| crystal | symmetry | functional | r2SCAN band gap before spin-orbit correction [eV] | observed |
|---|---|---|---|---|
| Cl2 H2 Sr1 | #12 | DFT-r2SCAN | 6.56 | - |
| Ca1 Cs2 F6 Sr1 | #123 | DFT-r2SCAN | 7.46 | - |
| Cs3KZn2H8 | P-3m1 | DFT-r2SCAN | 4.14 | - |
| Cu3 K3 P2 | #166 | DFT-r2SCAN | 1.45 | - |
| SrCaZrTiO6 | F-43m | DFT-r2SCAN | 2.94 | - |
| F6 Pd1 Rb2 | #225 | DFT-r2SCAN | 2.82 | - |
| Ba1 Cl6 Li1 Y1 | #163 | DFT-r2SCAN | 5.76 | - |
| Cs4 Se5 U1 | #79 | DFT-r2SCAN | 0.87 | - |
| B2 O6 Sr2 Zn1 | #12 | DFT-r2SCAN | 4.63 | - |
| LiTlMoO4 | Cm | DFT-r2SCAN | 3.94 | - |
| Pb4HgBr8 | C2/m | DFT-r2SCAN | 2.13 | - |
| La1 Li1 Mo2 O8 | #82 | DFT-r2SCAN | 3.94 | - |
| B1 N1 O1 Sr1 | #14 | DFT-r2SCAN | 3.90 | - |
| Ag4 Ba1 Te3 | #123 | DFT-r2SCAN | 0.50 | - |
| Li8 O6 Sn1 | #148 | DFT-r2SCAN | 4.88 | - |
| C$_{20}$H$_{14}$F$_{4}$O$_{4}$ | #2 | DFT-r2SCAN | 2.57 | - |
| K2Zn(SeO4)2·6H2O | P21/c | DFT-r2SCAN | 4.58 | - |
| Ir1 Rb1 Te2 | #166 | DFT-r2SCAN | 1.12 | - |
| Bi1 Li1 O7 P2 | #4 | DFT-r2SCAN | 4.93 | - |
| Sb1 Sc1 Se3 | #11 | DFT-r2SCAN | 0.81 | - |
| Mg2HfO4 | Fd-3m | DFT-r2SCAN | 5.22 | - |
| YTaO4 | P21/c | DFT-r2SCAN | 4.32 | YTaO4 (P2/c): optical gap = 5.1 eV (at an unstated temperature, from absorption and luminescence, on a powder) |
| Tl6UO6 | R-3 | DFT-r2SCAN | 2.04 | - |
| Au2 K2 P2 Se6 | #12 | DFT-r2SCAN | 1.27 | band gap = 1.93 eV (powder, 295 K, diffuse reflectance absorption edge) |